- Co2MgO4 [Pmmn, No. 59], (100)-plane biaxial strain: -3.6%, cell clamped out of plane: DFT-r2SCAN ⟨d_NN⟩ 1.880 angstrom, shortest Mg–neighbor distance in the first coordination shell 1.977 angstrom, maximum distance from Mg to its first-shell neighbors 2.109 angstrom
- ClH2LiO [Cmcm, No. 63]: DFT-r2SCAN volume per atom 11.1 Å³/atom; vs experiment: volume 11.26 Å³/atom (173 K, diffraction)